Calculations on trigonal PbCdSe2 in P3m1, trigonal with a Pourbaix diagram (r²SCAN+rVV10, with tabulated energies of ions and oxides) yield a worst-case Pourbaix instability (pH = 13, E = −0.7 to 0.7 V) of 0.63 eV atom⁻¹.